Calculated properties

Cu2ScGaO4 (P-3m1, trigonal), Ga_{i}⁰, 32-atom cell
functional: r2SCAN0
remark: doubtful
net spin moment of the cell: 0.500 μB
largest spin moment on one atom: 0.098 μB

KBr (Pm-3m), Te substituting for Br, 1 in 16
functional: r2SCAN
lattice constant a: 4.001 Å
mean distance from the doped site to its 8 nearest neighbours: 3.553 Å
change in volume per atom: 1.987 %

PtSn4 (Ccce), (001) surface, 6.5 Å film
functional: LDA
density of states within about 0.2 eV of the Fermi level: 0.521 states/eV per atom

stannite Cu2ZnSnS4
functional: PBEsol
theoretical gap between filled and empty levels: 0.024 eV

FeSe (P4/nmm, tetragonal), 2D sheet, 2 layers
functional: PBE
remark: doubtful
density of states within about 0.2 eV of the Fermi level: 0.736 states/eV per atom

rhombohedral BiFeO3
functional: PBE
largest spin moment on one atom: 3.483 μB
experiment: ordered moment 3.9 μB (for Fe, give or take 0.2, including the spin that spreads onto neighbouring oxygen, at 5 K, by inelastic neutron scattering, on a single crystal)

WMoS4 (C2/m)
functional: PBE+D3(BJ)
volume: 17 Å³/atom

Li2MnSiO4 (Fmm2), neutral O vacancy (site 2 of 2), 32-atom cell
functional: PBEsol
largest shift of a host atom: 0.168 Å

ordered Mg0.75Zn0.25O (R-3m, rhombohedral)
functional: MACE-MPA-0+D3(BJ) (machine-learned potential)
volume: 9 Å³/atom

ScNi6C2Te2 (Pm)
functional: PBEsol
lattice constant a: 6.442 Å
lattice constant b: 3.600 Å
lattice constant c: 7.035 Å
density: 7.141 g/cm³
mean distance to the nearest neighbour: 2.019 Å
β of the conventional cell: 105.4 °

delta-Ni2Al3
functional: PBEsol
density of states within about 0.4 eV of the Fermi level: 0.292 states/eV per atom

PtPdSe2S2 (Pc, monoclinic), 2D sheet, 2 layers
functional: HSE06@PBE
ionization energy: 5.7 eV

Na2BiSbO4 (C2, monoclinic)
functional: PBE
lattice constant a: 7.519 Å
lattice constant b: 7.509 Å
lattice constant c: 5.814 Å
density: 5.690 g/cm³
mean distance to the nearest neighbour: 2.143 Å
β of the conventional cell: 128.4 °

CuBiS2 (Pnma)
functional: PBEsol
lattice constant a: 6.165 Å
lattice constant b: 3.879 Å
lattice constant c: 14.18 Å
experiment: a = 6.141, b = 3.919, c = 14.524 Å (powder X-ray diffraction with Si standard, on the paper's own axes)

ScGa2AlO6 (R3, rhombohedral), Va_{Al}⁰, 40-atom cell
functional: r2SCAN+D3(BJ)
net spin moment of the cell: 3 μB
largest spin moment on one atom: 0.490 μB

Al7P4As3 (R3m, rhombohedral)
functional: SevenNet-l3i5 (machine-learned potential)
formation energy: -0.6 eV/atom

Li2TeO3 (C2/c, monoclinic), 2D sheet, 2 layers
functional: PBE+D3
electron affinity: 2.1 eV

ZnAl3C3 (R3m), (11-20) surface, 5.1 Å film
functional: r2SCAN
density of states within about 0.2 eV of the Fermi level: 0.158 states/eV per atom

HfZr3S2Se4Te2, sheet
functional: optB88-vdW
electron affinity: 5.1 eV

In3PAsSb (Imm2, orthorhombic), Si_{Sb}, 1 in 5
functional: PBEsol
lattice constant a: 4.331 Å
lattice constant b: 4.303 Å
lattice constant c: 18.47 Å
mean distance from the doped site to its 4 nearest neighbours: 2.559 Å
change in volume per atom: -2.122 %

MgMn4O6 (P-1, triclinic)
functional: AM05
largest spin moment on one atom: 4.251 μB

ordered In0.5Ga0.5S (R3m, rhombohedral), 2D sheet, 1 layer
functional: LDA
theoretical band gap: 2.0 eV

Bi2Te2S, neutral Te vacancy in a sheet, 35-atom cell
functional: PBEsol
ionization energy: 5.2 eV

rutile SnO2 (P42/mnm), N substituting for O, 1 in 32
functional: PBE0@PBE
remark: doubtful: the result may have an error that comes from the set-up or the analysis
largest spin moment on one atom: 0.309 μB

ordered Ga0.5Al0.5N (P3m1, trigonal), (11-20) slab, 6.3 Å film
functional: HSE06@PBE
electron affinity: 3.3 eV

CsRbLu2Se4 (C2/m, monoclinic), (010) slab, 6.3 Å film
functional: PET-OMat-S (machine-learned potential)
surface energy: 0.5 J/m2

Ge4SSeTe2 (Pm, monoclinic), 2D sheet, 1 layer
functional: LDA
remark: doubtful
cleavage energy: 0.4 J/m2

InGaAlAs3 (Imm2, orthorhombic), (010) slab, 4.1 Å film
functional: PBE0@PBE
electron affinity: 3.2 eV

CsCl-type CoAl, (110) slab, 16.2 Å film
functional: PBE
density of states within about 0.2 eV of the Fermi level: 0.489 states/eV per atom

Ti3Co3Ge2Si (P3, trigonal), Va_{Ge}⁰ (next to 3 Co and 6 Ti), 27-atom cell, from the pure elements
functional: r2SCAN
formation energy: 3.1 eV

Li4Ag4S3O (Imm2, orthorhombic)
functional: PBE
mean electron effective mass: 0.39 m_e

NiAs-type CrSb (P63/mmc), (11-20) surface, 6.0 Å film
functional: PBE
density of states within about 0.4 eV of the Fermi level: 0.665 states/eV per atom
spin polarisation near the Fermi level: 27.02 %
largest spin moment on one atom: 3.353 μB